Simulation summary

Within DFT-LDA, Ga4YLaCa2Si3Ge (space group Cm, no. 8) is found to have a density of states within about 0.4 eV of the Fermi energy of 0.355 states/eV per atom.
Within r2SCAN meta-GGA, a neutral Zr vacancy (site 4 of 5) in Mg3HfZr12 (space group P4/mmm) (32-atom cell) is found to have a density of states within about 0.4 eV of the Fermi energy of 1.138 states/eV per atom.
Within rVV10, a Bi atom occupying a Te lattice site (BiTe) in Hf4S7Te (space group Pm, no. 6) (1 in 4) is found to have a density of states within about 0.4 eV of the Fermi energy of 0.208 states/eV per atom.
A S atom occupying a Se lattice site (SSe) (site 2 of 3) in MoTiSe3Te (space group P3m1, no. 156) (1 in 12) was studied in vdW-DF3-opt2, where its density of states within about 0.4 eV of the Fermi energy equals 0.379 states/eV per atom.
A Si atom occupying a Ge lattice site (SiGe) (4-fold site) in CuZrGe2 (space group P4/nmm, no. 129) (1 in 16) was studied in DFT-LDA, where its density of states within about 0.4 eV of the Fermi energy equals 0.387 states/eV per atom.
An As atom occupying a Si lattice site (AsSi) (next to 4 Hf, 2 Si and 3 Zr) in ZrHfSi2 (space group Amm2, no. 38) (1 in 12) was studied in DFT (PBEsol), where its density of states within about 0.4 eV of the Fermi energy equals 0.367 states/eV per atom.
Fe3Ge (space group Fm-3m, no. 225) was studied in DFT-LDA, where its density of states within about 0.4 eV of the Fermi energy equals 0.971 states/eV per atom, its spin polarization ratio near the Fermi energy equals -7.05 % and its max. atomic spin moment ms equals 2.490 μ_B. In the lab, Fe3Ge (Pm-3m) shows an ordered moment of 2.2 μB (for Fe, magnetization and Mossbauer spectroscopy).
Within DFT (PBEsol), a neutral Ni monovacancy (VNi) in CuNiZr4 (space group I422, no. 97) (24-atom cell) is found to have a density of states within about 0.4 eV of the Fermi energy of 1.153 states/eV per atom.
Within HSE06 hybrid DFT, a La atom occupying a Ca lattice site (LaCa) in In3Sc2Ca (space group P4/mmm, no. 123) (1 in 4) is found to have a density of states within about 0.4 eV of the Fermi energy of 0.483 states/eV per atom.
Within r2SCAN meta-GGA, a neutral Rh-on-Zn antisite (RhZn) (next to 12 Zn) in Zn7Rh (space group Fm-3m, no. 225) (32-atom cell) is found to have a density of states within about 0.4 eV of the Fermi energy of 0.351 states/eV per atom.
A Rh atom occupying a Sn lattice site (RhSn) (6-fold site) in Sn3Pt2 (space group P63/mmc, no. 194) (5.56% Rh) was studied in HSE06 hybrid DFT, where its density of states within about 0.4 eV of the Fermi energy equals 0.309 states/eV per atom.
An In atom occupying an Au lattice site (InAu) in BiAu2Pd2 (space group P4/mbm, no. 127) (1 in 12) was studied in DFT (PBEsol), where its density of states within about 0.4 eV of the Fermi energy equals 0.428 states/eV per atom.